Calculated properties

Calculations on Ir2NiPtSi4 (space group Pm) ((100) in-plane biaxial strain of -2%) with AM05 yield a volume of 13 Å³/atom.

Calculations on diamond-cubic Ge (space group Fd-3m) with revTPSS yield a volume of 22 Å³/atom. Experiment gives it a volume of 22.63 Å³/atom (diffraction).

Calculations on TiSi4C5 (space group R3m) (+1% biaxial strain in the (0001) plane) with PBE yield an electron effective mass of 0.88 m_e.

With r2SCAN, we obtain for HfN4NbTa2 (space group P-6m2) (ordering with P-6m2 symmetry, 40% of pairs unlike) a density of states within about 0.4 eV of the Fermi level of 0.220 states/eV per atom.

Calculations on AlAs4Ga3 (space group Pmm2) ((100) in-plane biaxial strain of +2%) with HSE06@PBE yield a calculated smallest direct gap of 1.181 eV. In the lab, Ga0.75Al0.25As (alloy, F-43m) shows a band gap of 1.81 eV (film, 300 K, direct, reflectivity).

With PET-OMat-S+D3(BJ) (machine-learned potential), we obtain for In2Al3As5 (space group R3m) (-1.5% biaxial strain in the (0001) plane) an energy relative to the unstrained cell of 4.824 meV/atom and a mean in-plane stress, positive in tension of -2.093 GPa.

With r2SCAN, we obtain for wurtzite CSi ((0001) in-plane biaxial strain of +0.75%) (remark: without LO-TO splitting) a highest zone-center phonon of 840 cm-1. Experimentally, unstrained CSi (3-layer polytype, F-43m) has a highest zone-centre phonon of 795 cm⁻¹ (Raman).

With PBEsol, we obtain for MoN2W (space group P-3m1) ((0001) in-plane biaxial strain of +1%) a density of states within about 0.2 eV of the Fermi level of 0.431 states/eV per atom, a mean Fermi velocity of 7.385 10⁵ m/s, an energy relative to the unstrained cell of 4.154 meV/atom and a mean in-plane stress, positive in tension of 6.694 GPa.

Calculations on Zr4Co7Ge6 (space group Im-3m) with MACE-MPA-0 (machine-learned potential) yield a volume of 15 Å³/atom.

With r2SCAN, we obtain for AlInP2 (space group R3m) (uniaxial strain ∥ [11-20]: -2.4%) a calculated band gap of 1.3 eV. As measured, In0.5Al0.5P (zincblende random alloy, F-43m) has a smallest direct gap of 2.6 eV (film, low-temperature optical absorption).

Calculations on rocksalt NZr with PBE (remark: without LO-TO splitting) yield a highest zone-center phonon of 475 cm-1.

Calculations on NaS2Sb (space group R-3m) with rev-vdW-DF2 (remark: without LO-TO splitting) yield a highest zone-center phonon of 253 cm-1.